r2SCAN+rVV10 run on Zr2Se2S (C2/m, No. 12) finished: atomic volume = 21.9 Å^3/atom
BEEF-vdW run on Pd14AgSb (P4/mmm) finished: atomic volume = 16.2 Å^3/atom
r2SCAN+rVV10 run on KBaPS4 (Pnma, No. 62) finished: atomic volume = 27.4 Å^3/atom; vs experiment: volume = 28.05 Å³/atom (diffraction)
HSEsol run on Pb15SnTe16 (Im-3m, No. 229) finished: atomic volume = 33.2 Å^3/atom
r2SCAN meta-GGA run on Tl2Zr(BO3)2 (R-3m) finished: atomic volume = 14.4 Å^3/atom
r2SCAN meta-GGA run on ordered Mg2Zr0.5Ti2.5O8 (P1, No. 1) finished: atomic volume = 11.3 Å^3/atom
r2SCAN+rVV10 run on Al2S3 (Cc, No. 9) finished: atomic volume = 21.4 Å^3/atom
r2SCAN meta-GGA run on V6MnGe (Pm-3, No. 200) finished: atomic volume = 13.1 Å^3/atom